Sc2Pt6B (space group No. 225) was studied in SCAN, where its density of electronic states g(E) within roughly 0.2 eV on either side of the Fermi level equals 0.668 states/eV per atom.
MnAlSbS (space group No. 160) was studied in LDA (remark: not the ground state), where its density of electronic states g(E) within roughly 0.2 eV on either side of the Fermi level equals 0.220 states/eV per atom, its average Fermi velocity equals 1.461 10⁵ m/s, its spin polarization near the Fermi level equals -75.36 % and its largest single-site spin moment (m_max) equals 4.155 μB.
Within PBEsol, 1T-PdSe2 (uniaxial ε_[0001] = +2.4%, ε_⊥ = 0) is found to have a density of electronic states g(E) within roughly 0.2 eV on either side of the Fermi level of 0.410 states/eV per atom, an average Fermi velocity of 5.626 10⁵ m/s, a strain-induced change in total energy of 2.508 meV/atom and a σ (uniaxial, tension positive) of 1.756 GPa.
CoPtCu5 (space group R3m) (on the lattice of CoPtNi5) was studied in PBEsol, where its density of electronic states g(E) within roughly 0.2 eV on either side of the Fermi level equals 0.499 states/eV per atom, its spin polarization near the Fermi level equals -34.07 % and its largest single-site spin moment (m_max) equals 1.518 μB.
Within revTPSS, Ca2AgPt3 (space group No. 166) is found to have a density of electronic states g(E) within roughly 0.2 eV on either side of the Fermi level of 0.555 states/eV per atom.
Pt2Co2GeSi3 (space group Pm) (+1.8% shear strain between [001] and [010]) was studied in r2SCAN+rVV10, where its density of electronic states g(E) within roughly 0.2 eV on either side of the Fermi level equals 0.201 states/eV per atom.
AuZn5Ga4 (space group No. 166) was studied in HSE12s, where its density of electronic states g(E) within roughly 0.2 eV on either side of the Fermi level equals 0.249 states/eV per atom.
ZrV2SiC4 (space group No. 156) was studied in MS2, where its density of electronic states g(E) within roughly 0.2 eV on either side of the Fermi level equals 0.594 states/eV per atom.
Within rev-vdW-DF2, MnRuBr6 (space group C2/m) (-1.6% biaxial strain in the (010) plane) is found to have a density of electronic states g(E) within roughly 0.2 eV on either side of the Fermi level of 0.760 states/eV per atom, a spin polarization near the Fermi level of -14.96 %, a largest single-site spin moment (m_max) of 3.841 μB, a strain-induced change in total energy of 2.860 meV/atom and an average in-plane normal stress (+ tensile, − compressive) of -1.089 GPa.
Within r2SCAN, Mo3RuCN (space group No. 44) (uniaxially strained by -1% along [100]) (remark: doubtful: the average over energy may be far from the value at the Fermi level itself, and can even change the other way) is found to have a density of electronic states g(E) within roughly 0.2 eV on either side of the Fermi level of 0.634 states/eV per atom.
Within PBEsol, PdPt2AgO6 (space group Cmmm) (+0.8% biaxial strain in the (001) plane) is found to have a density of electronic states g(E) within roughly 0.2 eV on either side of the Fermi level of 0.375 states/eV per atom, a strain-induced change in total energy of 1.439 meV/atom and an average in-plane normal stress (+ tensile, − compressive) of 2.676 GPa.
Ti6IrBi (space group No. 200) was studied in PBEsol, where its density of electronic states g(E) within roughly 0.2 eV on either side of the Fermi level equals 1.129 states/eV per atom, its G_Hill equals 50.91 GPa, its polycrystalline Young's modulus (Hill) equals 136.8 GPa, its single-crystal elastic constant C11 equals 235.5 GPa, its single-crystal elastic constant C12 equals 101.2 GPa and its single-crystal elastic constant C44 equals 42.25 GPa.
Experimentally, unstrained CrS (C2/c) has an ordered moment of 3.4 μB (for Cr, 77 K). CrS (space group No. 194) (biaxially strained by +2.4% in the (0001) plane) was studied in PBEsol, where its density of electronic states g(E) within roughly 0.2 eV on either side of the Fermi level equals 0.771 states/eV per atom, its average Fermi velocity equals 2.881 10⁵ m/s, its largest single-site spin moment (m_max) equals 2.424 μB, its magnetocrystalline anisotropy per atom (positive favours an easy axis over an easy plane) equals -0.024 meV/atom, its K_u equals -0.283 MJ/m³ and its orbital magnetic moment μ_L of the most magnetic species equals -0.017 μB.
L12 Pt3Sn (space group Pm-3m) (+5.4% shear strain between [110] and [001]) was studied in mBEEF, where its density of electronic states g(E) within roughly 0.2 eV on either side of the Fermi level equals 0.305 states/eV per atom, its average Fermi velocity equals 3.226 10⁵ m/s, its strain-induced change in total energy equals 10.90 meV/atom and its τ equals 4.323 GPa.
Nb3Co3Al2 (space group No. 155) was studied in PBEsol, where its density of electronic states g(E) within roughly 0.2 eV on either side of the Fermi level equals 0.804 states/eV per atom.
Rh3IrAl4 (space group No. 123) was studied in LDA, where its density of electronic states g(E) within roughly 0.2 eV on either side of the Fermi level equals 0.302 states/eV per atom.
L12 TiPt3 (uniaxial ε_[110] = -3%, ε_⊥ = 0) was studied in vdW-DF3-opt2 (remark: doubtful), where its density of electronic states g(E) within roughly 0.2 eV on either side of the Fermi level equals 0.468 states/eV per atom and its average Fermi velocity equals 2.467 10⁵ m/s.
Within PBEsol, Ir7Hg (space group No. 225) (biaxially strained by -1.5% in the (111) plane) is found to have a density of electronic states g(E) within roughly 0.2 eV on either side of the Fermi level of 1.016 states/eV per atom, a strain-induced change in total energy of 14.67 meV/atom and an average in-plane normal stress (+ tensile, − compressive) of -11.03 GPa.
Within PBEsol, Ba2CoWO6 (space group Fm-3m) is found to have a density of electronic states g(E) within roughly 0.2 eV on either side of the Fermi level of 0.465 states/eV per atom, a spin polarization near the Fermi level of -99.92 %, a G_Hill of 63.35 GPa, a polycrystalline Young's modulus (Hill) of 166.5 GPa, a single-crystal elastic constant C11 of 203.0 GPa and a single-crystal elastic constant C12 of 122.2 GPa.
Within PBEsol, Hf5RhRu4 (space group No. 123) is found to have a density of electronic states g(E) within roughly 0.2 eV on either side of the Fermi level of 0.376 states/eV per atom.
Ta4Ir (space group I4/m) was studied in HISS, where its density of electronic states g(E) within roughly 0.2 eV on either side of the Fermi level equals 0.438 states/eV per atom.
When unstrained Mn3Sn (P63/mmc) is measured, the ordered moment is 2.54 μB (single crystal, for Mn, single-crystal neutron diffraction at 300 K). Within HSE06, Mn3Sn (space group Fm-3m) (-4.5% uniaxial strain along [001], other dimensions held) (remark: not the ground state) is found to have a density of electronic states g(E) within roughly 0.2 eV on either side of the Fermi level of 0.550 states/eV per atom, a spin polarization near the Fermi level of -67.43 % and a largest single-site spin moment (m_max) of 4.276 μB.
Within r2SCAN, Ta5V3 (space group No. 123) is found to have a density of electronic states g(E) within roughly 0.2 eV on either side of the Fermi level of 1.566 states/eV per atom.
Zr4WMn5 (space group P4/mmm) (on the lattice of Ti4WMn5) was studied in rev-vdW-DF2, where its density of electronic states g(E) within roughly 0.2 eV on either side of the Fermi level equals 0.807 states/eV per atom, its spin polarization near the Fermi level equals -13.01 % and its largest single-site spin moment (m_max) equals 0.351 μB.
Within HSE06, Y6NiGe2 (space group P-62m) (-1% biaxial strain in the (10-10) plane) is found to have a density of electronic states g(E) within roughly 0.2 eV on either side of the Fermi level of 1.040 states/eV per atom.
Within MS2, TiPd2 (space group I4/mmm) is found to have a density of electronic states g(E) within roughly 0.2 eV on either side of the Fermi level of 0.680 states/eV per atom and an average Fermi velocity of 3.407 10⁵ m/s.
Au2CuSn (space group No. 123) was studied in LDA (VWN), where its density of electronic states g(E) within roughly 0.2 eV on either side of the Fermi level equals 0.325 states/eV per atom and its average Fermi velocity equals 9.890 10⁵ m/s.
Hf2NiSi2 (space group C2/m) (+2.4% biaxial strain in the (001) plane, other dimensions held) was studied in r2SCAN, where its density of electronic states g(E) within roughly 0.2 eV on either side of the Fermi level equals 0.502 states/eV per atom and its average in-plane normal stress (+ tensile, − compressive) equals 8.502 GPa.
Fe2Co3Cu3 (space group P-4m2) was studied in LDA, where its density of electronic states g(E) within roughly 0.2 eV on either side of the Fermi level equals 0.726 states/eV per atom, its spin polarization near the Fermi level equals -50.78 % and its largest single-site spin moment (m_max) equals 2.489 μB.
TiFe4In (space group F-43m) (+2.4% biaxial strain in the (111) plane, other dimensions held) was studied in r2SCAN (remark: doubtful), where its density of electronic states g(E) within roughly 0.2 eV on either side of the Fermi level equals 0.963 states/eV per atom, its spin polarization near the Fermi level equals -42.86 %, its largest single-site spin moment (m_max) equals 2.641 μB, its orbital magnetic moment μ_L of the most magnetic species equals 0.044 μB, its strain-induced change in total energy equals 14.86 meV/atom and its average in-plane normal stress (+ tensile, − compressive) equals 6.250 GPa.
WNb2S6 (space group No. 187) (2 GPa) was studied in mTASK, where its density of electronic states g(E) within roughly 0.2 eV on either side of the Fermi level equals 0.521 states/eV per atom.
TiRu2Ni (space group P4/mmm) (on the lattice of WRu2Ni) was studied in LDA, where its density of electronic states g(E) within roughly 0.2 eV on either side of the Fermi level equals 0.969 states/eV per atom, its average Fermi velocity equals 3.985 10⁵ m/s and its largest single-site spin moment (m_max) equals 0.000 μB.